Relaxed structures from a DFT study of Cd on Hf's site in HfSiO4 (I41/amd)

They can include metastable forms and reference structures, such as a clean host or a free molecule. Learned potentials proposed many of the starting structures, and made any amorphous part.

A periodic cell (CdHf15O64Si16, charge -2), relaxed in r2SCAN with forces of up to 0.22 eV/Å left:
96
Lattice="6.5812 -6.5812 5.9708 6.5812 6.5812 5.9708 -6.5812 -6.5812 5.9708" pbc="T T T"
O -1.225 -1.646 2.665
O 1.225 -1.646 2.667
Si 0 -1.646 3.731
Hf 3.296 1.648 3.728
O 3.284 -2.861 4.135
O 3.284 -0.431 4.135
O 0.001 -2.871 4.795
O 0.001 -0.422 4.797
Hf -0.002 -4.937 5.227
Si 3.255 -1.646 5.225
O -4.497 -4.942 5.628
O -2.072 -4.932 5.646
O 2.072 -4.932 5.644
O 4.497 -4.942 5.628
O 2.072 1.64 5.644
O 4.497 1.65 5.628
O 2.004 -1.646 6.263
O 4.392 -1.645 6.348
Si -3.294 -4.934 6.717
Si 3.294 -4.934 6.716
Hf -0.002 -1.646 6.723
Cd 6.582 -1.646 6.716
Si 3.294 1.641 6.716
Hf 6.583 4.937 6.71
O 0.001 -6.148 7.143
O 6.582 -3.836 7.086
O 0.001 -3.721 7.12
O 6.581 0.545 7.085
O 6.581 -6.222 7.17
O 6.581 2.93 7.172
O -3.295 -6.157 7.787
O 3.295 -6.155 7.787
O -3.286 -3.73 7.805
O 3.286 -3.731 7.805
O 3.286 0.438 7.804
O 3.296 2.863 7.787
Hf -3.29 -8.227 8.204
Hf 3.29 -8.227 8.208
Si 6.582 -4.973 8.21
Si 0 -4.926 8.213
Hf 3.328 -1.646 8.197
Si 6.582 1.68 8.21
O -1.223 -8.227 8.579
O 1.224 -8.228 8.578
O -1.219 -1.647 8.624
O 1.219 -1.646 8.623
O 5.278 -1.647 8.803
O 7.886 -1.646 8.804
O -1.23 -4.895 9.268
O 1.23 -4.895 9.267
O 5.366 -4.943 9.299
O 7.797 -4.943 9.3
O 5.365 1.65 9.298
O 7.798 1.65 9.3
Si 0 -8.228 9.672
Hf 3.286 -4.933 9.704
Si 0 -1.646 9.702
Si 6.581 -1.647 9.731
Hf 3.286 1.639 9.703
Hf 9.879 1.641 9.699
O 3.298 -9.444 10.104
O 3.297 -7.011 10.105
O 3.249 -2.877 10.135
O 9.914 -2.876 10.135
O 3.25 -0.416 10.135
O 9.914 -0.416 10.135
O 0 -9.531 10.6
O 0.001 -6.923 10.6
O -0.001 -2.866 10.781
O 6.582 -2.869 10.826
O 0 -0.427 10.781
O 6.582 -0.425 10.826
Hf 0.001 -11.482 11.206
Si 3.327 -8.227 11.194
Hf 0.002 -4.975 11.205
Hf 6.58 -4.937 11.199
Si 3.279 -1.646 11.189
Si 9.884 -1.646 11.19
O 2.084 -4.932 11.6
O 4.51 -4.942 11.616
O 4.577 -8.228 12.232
O 2.189 -8.228 12.317
O 2.076 -1.647 12.283
O 4.502 -1.646 12.258
O 8.661 -1.646 12.259
O 11.087 -1.647 12.284
Si 3.288 -4.94 12.688
Hf 6.58 -1.647 12.69
O 6.583 -6.152 13.091
O 6.583 -3.726 13.115
O 3.295 -6.144 13.775
O 3.285 -3.718 13.758
Hf 3.254 -8.228 14.164
Si 6.582 -4.948 14.185
O 5.351 -4.978 15.239
O 7.813 -4.978 15.238

A periodic cell (CdHf15O64Si16), relaxed in r2SCAN with forces of up to 0.26 eV/Å left:
96
Lattice="6.5812 -6.5812 5.9708 6.5812 6.5812 5.9708 -6.5812 -6.5812 5.9708" pbc="T T T"
O -1.197 -1.705 2.631
O 1.235 -1.664 2.71
Si -0.02 -1.667 3.742
Hf 3.288 1.625 3.751
O 3.291 -2.847 4.139
O 3.244 -0.426 4.147
O -0.1 -2.868 4.839
O -0.106 -0.452 4.821
Hf -0.01 -4.951 5.223
Si 3.192 -1.64 5.232
O -4.494 -4.925 5.636
O 2.062 -4.868 5.63
O 4.498 -4.919 5.625
O 4.514 1.622 5.634
O -2.074 -4.917 5.651
O 2.079 1.638 5.655
O 1.928 -1.666 6.25
O 4.322 -1.591 6.358
Si -3.293 -4.91 6.728
Si 3.286 -4.899 6.702
Hf -0.043 -1.659 6.709
Si 3.304 1.632 6.724
Hf 6.623 4.927 6.739
Cd 6.411 -1.742 6.848
O 6.566 0.512 7.042
O 0.051 -6.155 7.134
O 6.639 -3.87 7.094
O 6.605 2.893 7.144
O 6.58 -6.244 7.184
O -0.073 -3.722 7.164
O 3.279 -6.138 7.738
O -3.273 -6.132 7.808
O -3.323 -3.695 7.82
O 3.29 -3.702 7.806
O 3.264 0.437 7.824
O 3.332 2.861 7.783
Hf 3.35 -8.218 8.132
Hf -3.274 -8.211 8.24
Si 0.013 -4.953 8.225
Si 6.602 -4.997 8.226
Hf 3.299 -1.624 8.237
Si 6.574 1.638 8.196
O 1.28 -8.358 8.52
O 1.213 -1.653 8.608
O -1.208 -1.643 8.629
O -1.158 -8.098 8.697
O 7.885 -1.661 8.729
O 5.273 -1.649 8.847
O -1.173 -5.051 9.348
O 7.804 -4.99 9.326
O 1.24 -4.894 9.284
O 5.381 -4.913 9.299
O 5.36 1.624 9.288
O 7.785 1.647 9.291
Si 0.119 -8.399 9.633
Hf 3.316 -4.876 9.681
Si 6.607 -1.656 9.736
Si 0.025 -1.647 9.703
Hf 3.278 1.641 9.707
Hf 9.868 1.67 9.704
O 3.445 -6.956 9.965
O 3.241 -9.416 10.088
O 9.928 -0.418 10.149
O 9.959 -2.871 10.151
O 3.255 -2.849 10.157
O 3.25 -0.406 10.162
O -0.042 -9.58 10.653
O 0.669 -7.111 10.678
O 0.014 -2.866 10.783
O 6.634 -2.874 10.827
O 0.026 -0.453 10.796
O 6.632 -0.431 10.817
Si 3.224 -8.119 11.03
Hf 0.001 -11.547 11.226
Hf 0.039 -4.877 11.244
Hf 6.577 -4.943 11.207
Si 3.309 -1.629 11.225
Si 9.919 -1.643 11.209
O 1.665 -7.733 11.634
O 2.101 -4.905 11.598
O 4.514 -4.948 11.623
O 8.692 -1.647 12.248
O 4.153 -8.205 12.332
O 2.106 -1.642 12.324
O 4.534 -1.635 12.302
O 11.132 -1.644 12.275
Si 3.297 -4.936 12.7
Hf 6.616 -1.652 12.666
O 6.56 -6.176 13.088
O 6.546 -3.733 13.13
O 3.226 -6.16 13.777
O 3.322 -3.716 13.78
Si 6.566 -4.972 14.188
Hf 3.308 -8.21 14.32
O 5.34 -5.024 15.245
O 7.797 -4.981 15.246

A periodic cell (CdHf15O64Si16, charge +2, atomic moments summing to 1.8 μB), relaxed in r2SCAN with forces of up to 0.46 eV/Å left:
96
Lattice="6.5812 -6.5812 5.9708 6.5812 6.5812 5.9708 -6.5812 -6.5812 5.9708" pbc="T T T"
O -1.232 -1.518 2.61
O 1.227 -1.532 2.609
Si -0.002 -1.595 3.65
Hf 3.272 1.641 3.744
O -0.008 -3.173 4.118
O 3.264 -2.865 4.143
O 3.286 -0.432 4.156
O 0 -0.582 4.885
Si 3.226 -1.656 5.231
Hf 0.001 -5.087 5.307
O -4.492 -4.949 5.637
O -2.057 -4.934 5.661
O 2.062 -4.941 5.663
O 4.498 -4.939 5.652
O 2.101 1.646 5.652
O 4.563 1.625 5.662
O 1.973 -1.723 6.263
O 4.376 -1.575 6.368
Si -3.29 -4.932 6.725
Si 3.289 -4.932 6.736
Si 3.321 1.635 6.73
Hf 6.582 5.004 6.702
Hf 0.007 -1.558 6.833
Cd 6.476 -1.864 6.923
O 0.01 -3.682 7.024
O 6.631 -3.905 7.147
O 6.571 -6.209 7.154
O -0.009 -6.129 7.196
O 6.574 2.859 7.213
O -3.263 -6.138 7.815
O 3.266 -6.144 7.822
O -3.328 -3.711 7.801
O 3.309 -3.719 7.819
O 3.236 0.419 7.803
O 3.342 2.86 7.798
Hf -3.293 -8.221 8.206
Hf 3.293 -8.226 8.196
Si -0.008 -4.838 8.181
Hf 3.29 -1.641 8.238
Si 6.584 -5.038 8.268
O -1.219 -8.221 8.627
O 1.23 -8.23 8.643
O -1.223 -1.592 8.648
O 1.206 -1.595 8.648
Si 6.578 2.296 8.714
O 5.274 -1.644 8.839
O 7.835 -1.626 8.774
O 5.373 -5.005 9.343
O 1.193 -4.808 9.281
O -1.226 -4.747 9.256
O 5.333 1.454 9.261
O 7.835 1.472 9.26
O 7.789 -5.031 9.352
Si -0.001 -8.339 9.663
Hf 3.302 -4.926 9.713
Si -0.008 -1.529 9.711
Hf 3.282 1.623 9.707
Hf 9.878 1.632 9.72
Si 6.573 -1.669 9.778
O 3.353 -9.449 10.093
O 3.256 -2.875 10.141
O 9.879 -2.878 10.135
O 3.256 -0.43 10.143
O 9.877 -0.434 10.132
O 3.268 -7.006 10.157
O -0.14 -6.83 10.525
O -0.013 -9.458 10.757
O 6.598 -2.904 10.834
O 0.001 -2.725 10.81
O -0.002 -0.351 10.799
O 6.59 -0.487 10.9
Hf -0.031 -4.676 11.092
Hf 0.003 -11.484 11.228
Si 3.38 -8.255 11.191
Hf 6.587 -4.94 11.234
Si 3.289 -1.653 11.208
Si 9.864 -1.657 11.204
O 2.046 -4.862 11.612
O 4.497 -4.931 11.624
O 0.355 -6.65 11.832
O 4.621 -8.302 12.232
O 2.207 -8.281 12.319
O 4.509 -1.654 12.285
O 8.655 -1.652 12.294
O 2.074 -1.646 12.283
O 11.088 -1.648 12.268
Si 3.275 -4.929 12.698
Hf 6.582 -1.671 12.721
O 6.587 -6.111 13.119
O 6.579 -3.706 13.13
O 3.304 -6.175 13.737
O 3.263 -3.723 13.785
Hf 3.272 -8.223 14.206
Si 6.579 -4.906 14.216
O 5.351 -4.931 15.267
O 7.8 -4.911 15.273

A periodic cell (CdHf15O64Si16, charge -1, atomic moments summing to 0.9 μB), relaxed in r2SCAN with forces of up to 0.13 eV/Å left:
96
Lattice="6.5812 -6.5812 5.9708 6.5812 6.5812 5.9708 -6.5812 -6.5812 5.9708" pbc="T T T"
O -1.225 -1.647 2.666
O 1.225 -1.647 2.666
Si 0 -1.647 3.731
Hf 3.292 1.646 3.729
O 3.285 -2.862 4.136
O 3.284 -0.429 4.136
O 0 -2.872 4.797
O 0 -0.422 4.797
Hf 0 -4.938 5.228
Si 3.252 -1.646 5.222
O -4.499 -4.943 5.631
O -2.071 -4.932 5.645
O 2.072 -4.933 5.644
O 4.499 -4.943 5.63
O 2.072 1.641 5.643
O 4.499 1.651 5.63
O 2.007 -1.646 6.266
O 4.393 -1.643 6.347
Si -3.292 -4.936 6.717
Si 3.293 -4.935 6.716
Hf 0 -1.646 6.722
Cd 6.581 -1.648 6.716
Si 3.292 1.643 6.716
Hf 6.582 4.936 6.711
O 0 -6.149 7.146
O 6.583 -3.835 7.087
O 0 -3.722 7.121
O 6.582 0.541 7.087
O 6.581 -6.221 7.169
O 6.581 2.928 7.168
O -3.294 -6.157 7.789
O 3.295 -6.156 7.789
O -3.284 -3.728 7.802
O 3.285 -3.729 7.803
O 3.284 0.436 7.802
O 3.295 2.863 7.789
Hf -3.292 -8.228 8.204
Hf 3.29 -8.228 8.205
Si 6.582 -4.976 8.211
Si 0.001 -4.926 8.213
Hf 3.315 -1.646 8.2
Si 6.582 1.683 8.211
O -1.224 -8.227 8.581
O 1.224 -8.227 8.58
O -1.218 -1.647 8.622
O 1.218 -1.647 8.622
O 5.277 -1.649 8.803
O 7.886 -1.649 8.804
O -1.23 -4.896 9.27
O 1.23 -4.894 9.27
O 5.365 -4.944 9.297
O 7.798 -4.945 9.298
O 5.364 1.651 9.296
O 7.798 1.651 9.297
Si 0.001 -8.227 9.669
Hf 3.288 -4.934 9.702
Si 0.001 -1.646 9.701
Si 6.581 -1.646 9.734
Hf 3.287 1.64 9.704
Hf 9.875 1.642 9.701
O 3.298 -9.444 10.106
O 3.298 -7.01 10.107
O 3.252 -2.876 10.134
O 9.913 -2.876 10.133
O 3.25 -0.416 10.133
O 9.914 -0.417 10.133
O -0.001 -9.531 10.6
O -0.001 -6.922 10.599
O -0.001 -2.863 10.781
O 6.581 -2.871 10.82
O 0 -0.429 10.781
O 6.582 -0.423 10.822
Hf 0.002 -11.494 11.206
Si 3.33 -8.228 11.192
Hf 0.002 -4.96 11.207
Hf 6.581 -4.938 11.199
Si 3.281 -1.645 11.19
Si 9.882 -1.645 11.19
O 2.083 -4.93 11.602
O 4.51 -4.941 11.615
O 4.574 -8.228 12.236
O 2.187 -8.225 12.316
O 2.077 -1.647 12.282
O 4.504 -1.646 12.258
O 8.66 -1.647 12.258
O 11.087 -1.647 12.282
Si 3.29 -4.938 12.687
Hf 6.582 -1.646 12.687
O 6.582 -6.151 13.092
O 6.582 -3.724 13.116
O 3.297 -6.146 13.772
O 3.287 -3.717 13.76
Hf 3.266 -8.227 14.168
Si 6.582 -4.946 14.184
O 5.352 -4.977 15.241
O 7.811 -4.978 15.241

A periodic cell (CdHf15O64Si16, charge +1, atomic moments summing to 0.9 μB), relaxed in r2SCAN with forces of up to 0.48 eV/Å left:
96
Lattice="6.5812 -6.5812 5.9708 6.5812 6.5812 5.9708 -6.5812 -6.5812 5.9708" pbc="T T T"
O -1.229 -1.523 2.61
O 1.225 -1.533 2.607
Si -0.001 -1.596 3.651
Hf 3.276 1.646 3.742
O -0.003 -3.174 4.121
O 3.252 -2.862 4.135
O 3.29 -0.431 4.153
O 0.005 -0.575 4.878
Si 3.231 -1.655 5.235
Hf -0.002 -5.089 5.313
O -4.494 -4.937 5.643
O -2.059 -4.931 5.664
O 2.058 -4.94 5.663
O 4.494 -4.934 5.65
O 2.098 1.645 5.653
O 4.56 1.632 5.662
O 1.961 -1.717 6.25
O 4.372 -1.619 6.366
Si -3.291 -4.928 6.731
Si 3.287 -4.93 6.735
Si 3.319 1.637 6.732
Hf 6.58 5.004 6.698
Hf 0.003 -1.558 6.832
Cd 6.522 -1.864 6.918
O 0.012 -3.684 7.024
O 6.59 -3.913 7.144
O 6.585 -6.216 7.153
O -0.011 -6.132 7.197
O 6.575 2.858 7.214
O -3.267 -6.144 7.812
O 3.267 -6.147 7.817
O -3.321 -3.727 7.825
O 3.301 -3.728 7.828
O 3.24 0.425 7.806
O 3.336 2.862 7.798
Hf -3.296 -8.222 8.209
Hf 3.295 -8.225 8.203
Si -0.006 -4.838 8.178
Hf 3.317 -1.641 8.227
Si 6.582 -5.04 8.262
O -1.219 -8.224 8.626
O 1.226 -8.222 8.638
O -1.222 -1.592 8.644
O 1.213 -1.594 8.646
Si 6.578 2.298 8.716
O 5.282 -1.641 8.828
O 7.859 -1.633 8.805
O 5.374 -5.02 9.346
O 7.788 -5.022 9.347
O 1.193 -4.809 9.278
O -1.221 -4.749 9.255
O 5.332 1.462 9.266
O 7.831 1.469 9.261
Si -0.001 -8.333 9.664
Hf 3.3 -4.931 9.712
Si -0.006 -1.526 9.706
Hf 3.276 1.623 9.712
Hf 9.882 1.626 9.721
Si 6.58 -1.67 9.768
O 3.343 -9.446 10.092
O 3.276 -7.008 10.149
O 3.261 -2.878 10.145
O 9.893 -2.881 10.148
O 3.253 -0.424 10.149
O 9.901 -0.425 10.143
O -0.152 -6.823 10.514
O -0.001 -9.462 10.746
O 6.586 -2.904 10.837
O 0.001 -2.723 10.807
O -0.004 -0.348 10.796
O 6.582 -0.488 10.901
Hf -0.032 -4.675 11.081
Hf 0.001 -11.481 11.235
Si 3.366 -8.254 11.203
Hf 6.586 -4.94 11.231
Si 3.287 -1.652 11.206
Si 9.871 -1.65 11.204
O 2.046 -4.866 11.61
O 4.497 -4.932 11.627
O 0.309 -6.628 11.836
O 4.635 -8.31 12.215
O 2.212 -8.27 12.328
O 4.505 -1.654 12.289
O 2.072 -1.649 12.283
O 8.657 -1.648 12.291
O 11.09 -1.649 12.277
Si 3.272 -4.932 12.698
Hf 6.581 -1.672 12.715
O 6.584 -6.108 13.118
O 6.583 -3.705 13.133
O 3.31 -6.169 13.745
O 3.258 -3.722 13.781
Hf 3.248 -8.232 14.197
Si 6.58 -4.905 14.217
O 5.352 -4.923 15.266
O 7.801 -4.914 15.272

A periodic cell (CdHf41O168Si42, charge -2), relaxed in r2SCAN:
252
Lattice="-13.1625 0 5.9708 -6.5812 -13.1625 0 3.2906 3.2906 14.927" pbc="T T T"
O -4.384 -8.227 0.38
Si -3.29 -4.935 0.747
O -6.581 -10.425 1.113
O -6.58 -12.822 1.207
O -9.863 -12.74 1.821
O -3.274 -6.136 1.841
O -3.299 -3.713 1.822
Si -6.581 -11.563 2.236
Si -6.582 -4.89 2.237
Hf -3.291 -1.645 2.241
O -1.222 -1.673 2.661
O -5.358 -1.617 2.661
O -7.886 -8.227 2.828
O -5.273 -8.227 2.83
O -11.949 -11.528 3.318
O -7.795 -11.534 3.332
O -7.797 -4.918 3.331
O -5.369 -4.92 3.332
Hf -9.87 -11.508 3.729
Hf -9.872 -4.945 3.73
Hf -3.296 -4.944 3.73
Si -6.58 -1.633 3.732
Si -6.58 -8.227 3.754
O -9.872 -2.863 4.143
O -3.294 -2.863 4.149
O -3.285 -0.428 4.147
O -9.915 -9.461 4.172
O -9.915 -6.993 4.173
O -3.244 -6.993 4.175
O -13.132 -9.447 4.803
O -13.131 -7.004 4.803
O -6.58 -2.851 4.81
O -6.583 -0.423 4.819
O -0.003 -0.439 4.812
O -6.579 -9.446 4.855
O -6.58 -7.008 4.855
Hf -13.161 -11.511 5.223
Hf -6.582 -11.51 5.222
Si -9.878 -8.227 5.223
Hf -13.162 -4.94 5.221
Hf -6.585 -4.943 5.221
Si -9.872 -1.649 5.223
Si -3.291 -1.645 5.224
O -17.652 -11.533 5.623
O -15.228 -11.512 5.644
O -11.092 -11.53 5.643
O -8.655 -11.517 5.643
O -11.093 -4.922 5.644
O -8.658 -4.933 5.644
O -4.509 -4.934 5.644
O -2.071 -4.924 5.647
O -15.15 -8.227 6.256
O -11.081 -8.227 6.322
O -8.66 -8.227 6.305
O -4.496 -8.228 6.308
O -11.085 -1.658 6.305
O -8.656 -1.646 6.303
O -4.507 -1.643 6.305
O -2.075 -1.647 6.306
Si -16.452 -11.518 6.717
Si -9.873 -11.519 6.716
Hf -13.153 -8.228 6.724
Hf -6.581 -8.227 6.713
Si -9.875 -4.933 6.719
Si -3.292 -4.934 6.721
Hf -13.164 -1.657 6.708
Hf -6.584 -1.644 6.711
O -13.153 -10.305 7.132
O -6.582 -10.304 7.144
O -13.155 -6.156 7.133
O -6.588 -6.15 7.141
O -13.166 -3.729 7.128
O -6.588 -3.715 7.128
O -6.584 0.425 7.135
O 0.001 0.425 7.132
O -16.437 -10.318 7.813
O -9.873 -10.305 7.799
O -3.292 -6.153 7.796
O -9.875 -6.15 7.799
O -9.87 -3.72 7.802
O -3.295 -3.715 7.797
O -9.876 0.421 7.79
O -3.291 0.428 7.796
Si -13.163 -11.519 8.211
Hf -16.49 -8.227 8.195
Hf -9.874 -8.227 8.204
Hf -3.29 -8.228 8.21
Si -13.164 -4.94 8.21
Si -6.588 -4.931 8.21
Hf -9.878 -1.644 8.211
Hf -3.292 -1.645 8.216
Si 0 1.64 8.213
O -14.377 -8.23 8.616
O -11.941 -8.229 8.64
O -7.802 -8.226 8.623
O -5.365 -8.23 8.623
O -11.941 -1.673 8.634
O -7.801 -1.647 8.62
O -5.369 -1.643 8.621
O -1.214 -1.643 8.621
O -18.53 -11.535 9.302
O -14.375 -11.524 9.293
O -11.945 -11.517 9.29
O -14.376 -4.931 9.294
O -11.946 -4.939 9.288
O -7.803 -4.93 9.292
O -5.369 -4.929 9.28
O -1.217 1.636 9.292
O 1.217 1.641 9.292
Hf -16.456 -11.508 9.701
Si -13.174 -8.23 9.701
Si -6.584 -8.229 9.7
Hf -9.873 -4.935 9.708
Hf -3.292 -4.936 9.708
Si -13.164 -1.656 9.702
Si -6.585 -1.643 9.7
Si 0.002 -1.644 9.701
Hf -3.292 1.643 9.703
O -16.407 -9.461 10.145
O -9.868 -9.445 10.117
O -9.87 -7.01 10.116
O -3.291 -7.021 10.112
O -9.869 -2.862 10.12
O -3.291 -2.85 10.113
O -9.868 -0.429 10.113
O -3.292 -0.424 10.103
O -13.168 -9.446 10.785
O -6.595 -9.45 10.774
O -13.169 -7.014 10.783
O -6.583 -7.012 10.776
O -13.162 -2.867 10.788
O -6.585 -2.859 10.777
O -6.592 -0.425 10.775
O 0.012 -0.424 10.775
Si -16.441 -8.227 11.196
Si -9.87 -8.228 11.195
Si -3.29 -8.238 11.195
Hf -13.167 -4.938 11.192
Hf -6.575 -4.934 11.199
Si -9.869 -1.642 11.196
Si -3.291 -1.634 11.197
Hf -6.584 1.641 11.196
Hf 0.001 1.643 11.201
O -17.669 -11.523 11.613
O -15.233 -11.53 11.614
O -11.096 -4.937 11.602
O -8.667 -4.936 11.609
O -4.51 -4.936 11.565
O -2.072 -4.936 11.564
O -4.508 1.642 11.608
O -2.077 1.64 11.606
O 2.077 1.652 11.607
O -4.525 -8.274 12.245
O -4.525 -1.599 12.247
O -2.057 -1.598 12.247
O -15.231 -8.227 12.29
O -11.091 -8.23 12.268
O -8.656 -8.225 12.275
O -11.088 -1.639 12.271
O -8.655 -1.642 12.277
Hf -13.162 -8.229 12.689
Hf -6.573 -8.224 12.689
Si -9.884 -4.936 12.688
Si -3.29 -4.936 12.666
Hf -13.161 -1.644 12.684
Hf -6.572 -1.648 12.689
Hf -0.008 -1.649 12.689
Si -9.871 1.64 12.688
Si -3.292 1.637 12.691
O -13.162 -10.301 13.102
O -6.59 -10.304 13.097
O -13.161 -6.153 13.098
O -6.598 -6.15 13.087
O -13.158 -3.719 13.1
O -6.598 -3.721 13.087
O -6.588 0.432 13.099
O 0.009 0.432 13.098
O -3.292 -6.243 13.591
O -3.291 -3.629 13.591
O -16.452 -10.306 13.765
O -9.873 -10.294 13.755
O -9.902 -6.158 13.758
O -9.902 -3.713 13.757
O -9.873 0.426 13.77
O -3.291 0.432 13.775
Hf -9.87 -8.223 14.179
Hf -3.29 -8.189 14.194
Si -13.164 -4.936 14.179
Si -6.627 -4.935 14.181
Hf -3.29 -1.683 14.195
Hf -9.87 -1.65 14.182
Si -6.583 1.645 14.181
Si -0.001 1.645 14.18
O -14.375 -8.23 14.596
O -11.947 -8.228 14.589
O -7.805 -8.222 14.599
O -5.381 -8.243 14.577
O -11.947 -1.643 14.589
O -7.806 -1.649 14.6
O -5.382 -1.629 14.579
O -1.2 -1.628 14.579
O -14.385 -4.936 15.245
O -7.887 -4.934 15.208
O -11.956 -4.936 15.264
O -5.489 -4.935 15.304
O -7.8 1.644 15.259
O 1.214 1.636 15.259
O -5.368 1.653 15.259
O -1.215 1.655 15.259
Si -13.159 -8.229 15.674
Si -6.581 -8.227 15.673
Hf -9.883 -4.934 15.686
Cd -3.291 -4.936 15.674
Si -6.582 -1.643 15.674
Hf -9.87 1.645 15.674
Hf -3.29 1.656 15.665
O -3.291 -2.738 16.041
O -16.451 -9.449 16.072
O -9.875 -9.434 16.082
O -9.882 -7.009 16.087
O -9.883 -2.854 16.085
O -9.875 -0.425 16.089
O -3.291 -0.342 16.134
O -13.151 -9.447 16.748
O -13.16 -7.011 16.748
O -13.162 -2.861 16.747
O -6.577 -0.419 16.746
O -6.597 -7.026 16.766
O -6.597 -2.844 16.767
Si -9.875 -8.224 17.167
Hf -13.168 -4.936 17.169
Hf -6.543 -4.935 17.151
Si -9.876 -1.641 17.168
Hf -6.576 1.646 17.169
O -11.084 -4.933 17.59
O -8.65 -4.934 17.564
O -8.654 1.649 17.578
O -4.51 1.671 17.587
O -15.22 -8.272 18.218
O -11.09 -8.225 18.248
O -11.091 -1.646 18.247
O -8.658 -1.633 18.244
Hf -13.17 -8.225 18.661
Si -9.851 -4.934 18.655
Si -9.87 1.654 18.662
O -13.148 -6.15 19.06
O -13.15 -3.721 19.06
O -6.577 2.858 19.073
O -9.873 0.424 19.728
O -9.871 2.86 19.746
Si -13.118 -4.936 20.154
O -11.939 -1.651 20.57
